First-principles data

ScMg₃Ag₂ (P6₃/mmc, #194) / DFT (r2SCAN) / ⟨V_Bader⟩(Sc) 14.3 Å³ / ⟨V_Bader⟩(Mg) 8.1 Å³ / ⟨V_Bader⟩(Ag) 40.9 Å³
C₁₂H₁₁NO₂ (P1̄, #2) / r²SCAN+rVV10 / electron band mass 7.30 m_e
NaRuO(AsO₄) (C2/c, #15) / DFT (r2SCAN) / ΔHf -1.47 eV atom⁻¹
VMoGaC (P63mc) / DFT (r2SCAN) / Vzz at the C nucleus -0.02 ×10²¹ V/m²
KNa2LiH4 (Cmcm) / DFT (r2SCAN) / density of states effective mass for electrons 0.65 m_e / effective density of states for electrons at T = 300 K 1.3e+19 cm^-3 / energy difference between the first and second conduction bands 0.30 eV / mh* 2.2 m_e / density of states effective mass of holes 4.0 m_e / valence-band effective DOS at 300 K 2e+20 cm^-3
CaMg₁₁Pd (C2/m, #12) / DFT (r2SCAN) (remark: metallic, and in good metals electrons carry most of the heat) / Pugh ratio (K/G) 2.07 / compressional wave velocity 5.47 km s⁻¹ / S-wave velocity VS 2.96 km s⁻¹ / average sound velocity 3.31 km s⁻¹ / θD 347 K / lower limit of lattice thermal conductivity 0.79 W/m-K
La₂MgIr₃Si₄ (P4̄m2, #115) / DFT (r2SCAN) / D(EF) 0.54 per eV per atom
TlAcW₂O₈ (C2/c, #15) / DFT (r2SCAN) / valence-band separation Ev1 − Ev2 0.00 eV
urea (CH₄ON₂) / r²SCAN+rVV10 / mean atomic volume 8.7 Å3/atom; vs expt.: volume = 9.11 Å³/atom (293 K, diffraction)
LaAuBi₂ (I4/mmm, #139) / r²SCAN+rVV10 / C_abs/V of a small sphere in water (400–700 nm) 13 μm²/μm³ / C_abs/V of a small sphere in water (700–1350 nm) 4.1 μm²/μm³
LiSrCeCl₆ (P3̄1c, #163) / r²SCAN+U / ΔHf -2.56 eV atom⁻¹
Ag₂HgGeTe₂S₂ (C2, #5) / r²SCAN+rVV10 / Pugh ratio (K/G) 3.05 / compressional wave velocity 3.07 km s⁻¹ / S-wave velocity VS 1.46 km s⁻¹ / average sound velocity 1.65 km s⁻¹ / θD 165 K / lower limit of lattice thermal conductivity 0.38 W/m-K
Ag₃Au (Pmmn, #59) / DFT (r2SCAN) / D(EF) 0.26 per eV per atom
CePt₂Zn (P6₃/mmc, #194) / DFT (r2SCAN) / magnitude of the Ce spin magnetic moment with spin-orbit coupling 0.61 Bohr magnetons
RbCeNiS₃ (Cmcm, #63) / r²SCAN+rVV10 / distance between the nearest nickel and sulfur atoms 2.27 Å / distance between the nearest cerium and sulfur atoms 2.72 Å / distance between the nearest rubidium and sulfur atoms 3.35 Å
FrBa₂Co₂F₉ (R3m, #160) / r²SCAN+U / mean atomic volume 15.5 Å3/atom